## Na4ICl3 (Pm-3m)
GGA-PBEsol results
transverse sound velocity v_t of the polycrystalline aggregate: 2.159 km/s
Debye temperature Θ_D from the average sound velocity: 243.4 K

## trigonal InGaAlP3 (P3m1)
r²SCAN+D3(BJ) results
transverse sound velocity v_t of the polycrystalline aggregate: 3.454 km/s
Debye temperature Θ_D from the average sound velocity: 408.9 K

## tetragonal Na4Mg3ZnAs4 (I-42m)
GGA-PBEsol results
transverse sound velocity v_t of the polycrystalline aggregate: 2.571 km/s
Debye temperature Θ_D from the average sound velocity: 303.2 K

## cubic ZrTa3C4 (Pm-3m)
PET-OMAD-S (machine-learned potential) results
transverse sound velocity v_t of the polycrystalline aggregate: 3.544 km/s
Debye temperature Θ_D from the average sound velocity: 523.1 K

## tetragonal ordered AlSb0.5As0.5 (P-4m2)
GGA-PBEsol results
transverse sound velocity v_t of the polycrystalline aggregate: 2.878 km/s
Debye temperature Θ_D from the average sound velocity: 321.9 K

## trigonal ordered Ge0.25Si0.75 (P3m1), biaxially strained by -2% in the (0001) plane
GGA-PBEsol results
transverse sound velocity v_t of the polycrystalline aggregate: 4.292 km/s
Debye temperature Θ_D from the average sound velocity: 523.3 K

## cubic Pt3Au (Pm-3m)
PET-OMAD-S (machine-learned potential) results
transverse sound velocity v_t of the polycrystalline aggregate: 1.381 km/s
Debye temperature Θ_D from the average sound velocity: 187.3 K

## tetragonal Li2AlGaTe4 (I-4)
PET-OMAD-S (machine-learned potential) results
transverse sound velocity v_t of the polycrystalline aggregate: 1.566 km/s
Debye temperature Θ_D from the average sound velocity: 169.5 K

## Hf3NbC4 (Pm-3m)
PET-OMAD-S (machine-learned potential) results
transverse sound velocity v_t of the polycrystalline aggregate: 3.735 km/s
Debye temperature Θ_D from the average sound velocity: 539.6 K

## zincite (zinc oxide), uniaxial strain ∥ [0001]: +2.25%
GGA-PBEsol results
transverse sound velocity v_t of the polycrystalline aggregate: 2.679 km/s
Debye temperature Θ_D from the average sound velocity: 394.1 K
lab value: unstrained ZnO (P63mc): transverse speed of sound = 2945 m/s (single crystal, thickness shear mode), Debye temperature = 440 K (calorimetric, adiabatic calorimetry below 20 K)

## HfTa3C4 (Pm-3m)
PET-OMAD-S (machine-learned potential) results
transverse sound velocity v_t of the polycrystalline aggregate: 3.362 km/s
Debye temperature Θ_D from the average sound velocity: 497.6 K

## cubic Mg8Pb3Ge (Pm-3m)
PET-OMAD-S (machine-learned potential) results
transverse sound velocity v_t of the polycrystalline aggregate: 2.339 km/s
Debye temperature Θ_D from the average sound velocity: 262.1 K